Computed values

crystal & space group & case & functional & remark & result & experiment \\
\hline
ordered BeSe$_{0.75}$S$_{0.25}$ & P$\bar{4}$3m & Br substituting for S (Br$_{S}$), on 1 of 4 sublattice sites & HSE03 & - & computed largest energy gap near the Fermi level 3.171 eV; computed HOMO-LUMO gap 0.000 eV & - \\
Mg$_3$H$_4$O$_5$ & P$\bar{3}$m1 & Bi substituting for Mg (Bi$_{Mg}$) (site 1 of 2), on 1 of 12 sublattice sites & PBEsol & - & total spin moment m$_s$ of the cell 0.938 Bohr magnetons; largest single-site spin moment (m$_{max}$) 0.711 Bohr magnetons & - \\
PbCl2-type thorium disulphide & Pnma & - & r²SCAN & - & unit-cell parameter a 7.289 Å; unit cell dimension b 4.310 Å; length of lattice vector c 8.646 Å & a = 7.263, b = 4.267, c = 8.617 Å (diffraction, on the paper's own axes) \\
(11$\bar{2}$0) ordered Mg$_{0.5}$Zn$_{0.5}$S$_{0.5}$Se$_{0.5}$ surface & P3m1 & thickness t = 6.1 Å & HSEsol & - & valence band maximum below the vacuum level 6.73 eV & - \\
TaWC & P3m1 & neutral W vacancy (V$_{W}$), 27 atoms/cell & PBEsol & - & average DOS within approximately ±0.4 eV of the Fermi level 0.356 states/eV per atom & - \\
gallium(III) antimonide (GaSb) & I$\bar{4}$m2 & (100) facet, thickness t = 8.2 Å & PBEsol & - & surface energy 0.52 J/m² & - \\
(100) Al$_3$PAs$_2$ surface & I$\bar{4}$m2 & thickness t = 6.0 Å & PBE & - & computed band-gap energy 0.35 eV & - \\
In2SeS & Cm & sheet, 2 layers & r2SCAN+rVV10 & - & computed direct band gap 1.689 eV & - \\
Ge3Sn3N8 & R-3m & - & PBEsol & - & ΔE$_f$ -0.01 eV/atom & - \\
Sn3SiGe4 & P3m1 & neutral Ge vacancy (site 3 of 4), 32-atom cell & optB86b-vdW & - & average DOS within approximately ±0.4 eV of the Fermi level 0.218 states/eV per atom & - \\
Ga$_4$As$_3$Bi & Pmm2 & - & r²SCAN & - & average DOS within approximately ±0.4 eV of the Fermi level 0.022 states/eV per atom & - \\
ReSi & P213 & Mn substituting for Re, 1 in 16 & PBEsol & - & substitutional energy -0.33 eV & - \\
Mo2ReSe8W & No. 44 & - & GFN1-xTB (tight binding) & doubtful: it relaxed to a cell whose proportions differ from the given one's by over 8% & average DOS within approximately ±0.4 eV of the Fermi level 0.243 states/eV per atom; Voigt–Reuss–Hill shear modulus 22.64 GPa; E$_{Hill}$ 57.73 GPa; ν$_{VRH}$ 0.275 & - \\
MnCoSb4 & P2/m & (110) surface, 11.4 Å film & MACE-MPA-0 (machine-learned potential) & - & surface energy 0.69 J/m² & - \\
(11$\bar{2}$0) trigonal dititanium carbide surface & R$\bar{3}$m & thickness t = 6.1 Å & PBE & - & average DOS within approximately ±0.2 eV of the Fermi level 1.229 states/eV per atom & - \\
Co3Ni2Si10 & C2/m & neutral Si vacancy (site 3 of 5), 45-atom cell & r²SCAN & - & mean radial displacement of the defect's first coordination shell (positive outward) -0.023 Å; largest displacement of a host atom 0.041 Å & - \\